Calculated properties

r2SCAN predicts that fluorite-type PtGa2 (Fm-3m) (+1.6% biaxial strain in the (001) plane) has a mean atomic volume of 17.5 A^3/atom. Measurements on unstrained PtGa2 (Fm-3m) find a volume of 17.21 Å³/atom (diffraction). PBE+U gives CsF7MnZr (Cmcm, No. 63) a mean atomic volume of 16.4 A^3/atom.